Computed values

According to r2SCAN, a neutral V(Sn) center in ScPdSn [#190] (calculated in a cell of 36 atoms) has a density of electronic states g(E) within roughly 0.4 eV on either side of the Fermi level of 0.462 states/eV per atom. At the HISS level, a (110) slab of InGa2As3 [#20] (16.5-Å-thick slab) shows an electron affinity (EA) of 3.54 eV. According to r2SCAN, Sr5NbV3O15 [#156] has an atomic volume of 12.2 Å³/atom. According to PET-OMat-S (machine-learned potential), khatyrkite (Al2Cu) has an atomic volume of 14.9 Å³/atom. Measurements on it find a volume of 14.96 Å³/atom (diffraction). At the r2SCAN level, a (100) slab of LaAg3Al [#107] (6.4-Å-thick slab) shows a mean nearest-neighbour (NN) spacing of 2.688 Å, a film thickness (nucleus to nucleus) of 4.506 Å and a minimum atomic pair distance r_min of 2.483 Å. According to HSE06, a (001) slab of IrCo [#62] (10.3-Å-thick slab) has a net spin moment of 1.63 μB per atom. At the r²SCAN+SOC level, a (010) slab of SrPd2Sb [#62] (10.6-Å-thick slab) shows a calculated bandgap of 0.00 eV. At the r2SCAN level, B substituting for C (site 3 of 7) in SiC [Cm] (7.14% B) shows an a-axis length of 22.63 Å, a cell parameter along the b axis of 3.042 Å, a c of 4.434 Å, a doped-site bond distance d_avg, averaged over the 4 nearest neighbours of 1.787 Å and a volume change per atom of 1.296 %. At the WC level, an Al(Zn) center (site 4 of 4) in Cd2Zn4SSe5 [#8] (site fraction 1/12) (remark: doubtful: it includes the strain energy of another functional's geometry) shows a substitution energy of 0.71 eV. At the r2SCAN level, a neutral V(Sn) center (next to 4 Au and 8 Pd) in Pd7Au6Sn3 [#123] (32-atom supercell, elemental reference states) shows an E_form of 1.74 eV. According to MS-B86bl, a (001) slab of Au3Ag2In2 [#2] (19.8-Å-thick slab) (remark: doubtful: it includes the strain energy of another functional's geometry) has a specific surface energy of 0.72 J/m². According to HSE06, Cu7Zn2 [#189] has a calculated bandgap of 0.00 eV. According to HSE06, a (110) slab of WRuGe2 [#225] (4.3-Å-thick slab) (remark: doubtful: it includes the strain energy of another functional's geometry) has a specific surface energy of 1.01 J/m². At the HSE06 level, a (100) slab of TaTi2Si3 [#10] (5.6-Å-thick slab) shows a calculated bandgap of 0.00 eV. According to PBEsol, a (110) slab of AuCu2Zn [#25] (4.3-Å-thick slab) has a specific surface energy of 1.17 J/m². According to PET-OMat-S (machine-learned potential), the (0001) surface of Sc4Co2Au [R-3m] (14.2 Å film) has a specific surface energy of 1.01 J/m². At the vdW-DF-cx level, a (11-20) slab of RbTlI2 [#160] (14.7-Å-thick slab) (remark: doubtful: it includes the strain energy of another functional's geometry) shows a specific surface energy of 0.21 J/m². At the PBEsol level, a (110) slab of Sc5RuPd4 [#123] (9.1-Å-thick slab) shows a specific surface energy of 1.50 J/m². At the LDA level, a (110) film of PbZrF6 (about 9 Å thick, with Br for the outermost F) shows an electron affinity (EA) of 3.90 eV. According to PBEsol+DMFT, a Cu(Ag) center in CsAgF3 [#12] (site fraction 1/6) has a largest paramagnetic-state d-shell local moment at long times of 0.911 Bohr magnetons and a largest unscreened (instantaneous) d-shell local moment of 0.980 Bohr magnetons. At the PBEsol level, a (110) slab of Ti2VSn [#123] (11.7-Å-thick slab) shows a specific surface energy of 1.76 J/m². At the r2SCAN level, SnMoSe3Te [#156] shows a density of electronic states g(E) within roughly 0.4 eV on either side of the Fermi level of 0.179 states/eV per atom. At the optB86b-vdW level, a nanosheet of InSbS [#12] (2-layer slab) shows an ionization potential of 5.41 eV. At the r2SCAN level, a neutral Ti-on-Pd antisite (next to 8 Pd and 4 Ti) in TiPd6In [P4/mmm] (32-atom cell) shows a density of electronic states g(E) within roughly 0.4 eV on either side of the Fermi level of 0.435 states/eV per atom.